At the DFT (PBEsol) level, LaIn3 (Pm-3m) shows a heat of formation of -0.5 eV/atom. When it is measured, the formation enthalpy is -209 kJ/mol (AuCu3 type, 298 K, calorimetry).
According to r2SCAN+rVV10, a sheet of TaS2 (R-3m) (2 layers) has a DOS within ~0.2 eV of EF of 0.511 states/eV per atom.
At the DFT (PBE) level, tetragonal Ag₃Ga₃Ta₂ (P4̄m2) shows a crystal density of 10.86 g/cm^3, a mean distance to the closest neighbouring atom of 2.801 angstrom, a cell parameter a of 4.562 angstrom, a unit cell dimension c of 6.574 angstrom, an average distance from Ga to its 12 nearest neighbors of 2.946 angstrom and an average distance from Ag to its 12 nearest neighbors of 2.953 angstrom.
According to DFT (PBE), orthorhombic AlGaNAs (Pmm2) has a DOS within ~0.4 eV of EF of 0.146 states/eV per atom.
According to optB86b-vdW, a sheet of Ga2TeSe (R3m) (2 layers) (remark: doubtful) has an electron affinity χ of 4.1 eV.
At the r2SCAN0 level, a neutral O interstitial in SrPbTi2O6 (Pmm2) (40-atom cell) shows a calculated largest energy gap near the Fermi level of 4.194 eV and a calculated E_LUMO − E_HOMO of 4.194 eV. As measured, Pb0.5Sr0.5TiO3 (alloy) has an optical gap of 3.55 eV (film).
According to DFT (PBEsol), hexagonal germanium dioxide (P6₃/mmc) has a volume per atom of 21 Å³/atom. Experiment gives GeO2 (P42/mnm) a volume of 9.20 Å³/atom (diffraction).
According to MACE-MPA-0 (machine-learned potential), a neutral cobalt monovacancy (V_{Co}) (site 3 of 4) in Th2Zn17-type Co₁₇Th₂ (38-atom supercell, Co-rich conditions) has an E_form of 1.5 eV.
According to DFT (PBE), a (101̄0)-oriented surface of hexagonal Hf₃As₂S₃ (P6̄2m) (film thickness 6.2 Å) (remark: doubtful: the gap is so narrow that the bands may be crossed or inverted) has a calculated band gap of 0.1 eV.
At the DFT-LDA level, orthorhombic titanium orthosilicate (Pmc2₁) shows a calculated band gap of 3.7 eV.
At the DFT (PBE) level, a neutral indium monovacancy (V_{In}) in trigonal AlInAsSb (P3m1) (simulation box of 36 atoms) shows a calculated E_LUMO − E_HOMO of 0.000 eV.
At the PET-OMAD-S (machine-learned potential) level, a (110)-oriented surface of monoclinic Nb₅Ti₂ (C2/m) (film thickness 4.5 Å) shows a γ_surf of 2.2 J m-2.
According to DFT (r2SCAN), a (100)-oriented surface of orthorhombic MoWTaSi₆ (Fmm2) (film thickness 4.6 Å) has a work function Φ of 4.5 eV.
According to DFT (PBEsol), a (110)-oriented surface of zincblende gallium arsenide (film thickness 10.2 Å) has an electron affinity χ of 4.1 eV. Measurements on it find an electron affinity of 4.07 eV (single crystal, (110) face, photoelectric threshold minus gap).
According to PBE+rVV10L, a (100)-oriented surface of tetragonal ZnNiCaP₂ (I4̄m2) (film thickness 7.7 Å) (remark: doubtful) has a DOS within ~0.2 eV of EF of 0.497 states/eV per atom.
According to r2SCAN+rVV10, an atomically thin sheet of rhombohedral BiSbS₃ (R3m) (2-layer stack) (remark: doubtful) has an IP of 5.9 eV.
At the DFT (PBEsol) level, the (110) surface of zinc-blende GaP (F-43m) (11.7 Å film) shows an IP of 5.4 eV. As measured, it has an ionisation energy of 5.98 eV (single crystal, (110) face, 1x1 surface).
At the DFT (PBEsol) level, a (010)-oriented surface of orthorhombic PdPtSi₂ (Pmc2₁) (film thickness 12.0 Å) shows a work function Φ of 4.8 eV.
According to DFT (PBEsol), a (010)-oriented surface of orthorhombic PdHfSi (Pnma) (film thickness 3.9 Å) has a mean distance to the closest neighbouring atom of 2.551 angstrom, a slab thickness d between the centres of the outermost atoms of 2.527 angstrom and a smallest interatomic separation of 2.484 angstrom.
According to PET-OMat-S (machine-learned potential), a (112̄0)-oriented surface of delta-tungsten mononitride (P6̄m2) (film thickness 5.7 Å) has a γ_surf of 1.7 J m-2.
At the DFT (PBEsol) level, the (100) surface of PtIrGeSi (Pmn21) (7.2 Å film) shows a work function Φ of 4.9 eV.
At the PBEsol+U level, a neutral lead monovacancy (V_{Pb}) (site 4 of 5) in monoclinic Ti₄HfPb₅O₁₅ (Cm) (simulation box of 25 atoms) shows a largest on-site spin moment of 0.001 Bohr magnetons.
According to LAK, Ge3Si3C2 (R3m) has a DOS within ~0.4 eV of EF of 0.124 states/eV per atom.
According to DFT-LDA, a (110)-oriented surface of L10 CuNi (film thickness 14.2 Å) has a work function Φ of 5.2 eV.